First-principles data

We ran HSE06@PBE on MgZnSiO4 (space group C2/m) (-3% uniaxial strain along [010]) and found that its computed minimum direct band gap is 5.385 eV.
When body-centered tetragonal C is calculated with DFT (PBEsol), the computed minimum direct band gap is 4.531 eV. Experimentally, C (diamond, Fd-3m) has a smallest direct gap of 7.12 eV (single crystal, 133 K, reflectance).
When a sheet of Mo3WS4Se4 is calculated with DFT-LDA, the computed minimum direct band gap is 1.686 eV.
When rhombohedral Ga2InScO6 (space group R3) is calculated with DFT (PBE), the computed minimum direct band gap is 3.051 eV.
When Cs2HfCl3I3 (space group R3m) is calculated with HSE06@PBE, the computed minimum direct band gap is 3.858 eV.
We ran HSE06 hybrid DFT on β-Mg3As2 and found that its computed minimum direct band gap is 1.752 eV. In experiments on Mg3As2 (cubic, Ia-3), the band gap is 2.6 eV.
When AgNbO3 (space group R-3) is calculated with HSE06@PBE, the computed minimum direct band gap is 4.164 eV. In the lab, AgNbO3 (Pbcm) shows an optical gap of 2.8 eV (roughly, at an unstated temperature, by optical absorption, on a polycrystal).
When Ge8S3Se2Te3 (space group C2/m) is calculated with HSE06@PBE, the computed minimum direct band gap is 0.481 eV.
When zinc-blende SnC (space group F-43m) is calculated with HSE06+D3(BJ), the computed minimum direct band gap is 1.410 eV.
When InTe (space group C2/m) is calculated with PBE+D3(BJ) (remark: doubtful: the gap is so narrow that the bands may be crossed or inverted), the computed minimum direct band gap is 0.216 eV. As measured, InTe (tetragonal TlSe-type, I4/mcm) has a band gap of 0.4 eV (77 K, scanning tunnelling spectroscopy).
We ran HSE06@PBE on rhombohedral TaLaBa2O6 (space group R-3) (+3% biaxial strain parallel to (0001)) and found that its computed minimum direct band gap is 5.143 eV.
We ran PBE0 on Zn5Se2Te3 (space group I-4m2) and found that its computed minimum direct band gap is 2.641 eV.
We ran HSE06@PBE on rosiaite-type CaSb2O6 (+1.5% uniaxial deformation along [1-100]) and found that its computed minimum direct band gap is 4.791 eV.
When cubic Ga4N3P (space group P-43m) is calculated with PBE0, the computed minimum direct band gap is 1.389 eV.
We ran DFT-LDA on tetragonal HfGeO4 (space group I-4m2) and found that its computed minimum direct band gap is 3.603 eV.
When anti-Ruddlesden-Popper Sr4P2O (space group I4/mmm) (+3% biaxial strain parallel to (001)) is calculated with HSE06@PBE, the computed minimum direct band gap is 2.089 eV.
We ran HSE06@PBE on tetragonal HfSiO4 (space group I41md) (at a pressure of 10 GPa) and found that its computed minimum direct band gap is 5.386 eV.
When monoclinic Au4N3Br2Cl (space group C2) (-1.5% uniaxial deformation along [100]) is calculated with r2SCAN meta-GGA (remark: doubtful: the gap is so narrow that the bands may be crossed or inverted), the computed minimum direct band gap is 0.385 eV.
When 2H-GaAgO2 is calculated with PBE0+D4, the computed minimum direct band gap is 4.462 eV. In experiments on GaAgO2 (β, cristobalite structure, Pna21), the band gap is 2.18 eV.
We ran PBEsol0 on HfSeS (space group P-3m1) (-1.5% biaxial strain in the (0001) plane) and found that its computed minimum direct band gap is 2.306 eV.
When rhombohedral Cd5S3Se2 (space group R3m) (+0.75% uniaxial deformation along [0001]) is calculated with SCAN, the computed minimum direct band gap is 1.027 eV.
When rhombohedral AlYO3 (space group R32) (+1% biaxial strain parallel to (0001)) is calculated with DFT (PBEsol), the computed minimum direct band gap is 4.060 eV.
When orthorhombic AlB3N4 (space group Pmm2) is calculated with DFT-LDA, the computed minimum direct band gap is 2.772 eV.
When orthorhombic MoWO6 (space group Amm2) ([010]–[001] shear strain: +1.12%) is calculated with DFT (PBE), the computed minimum direct band gap is 1.598 eV.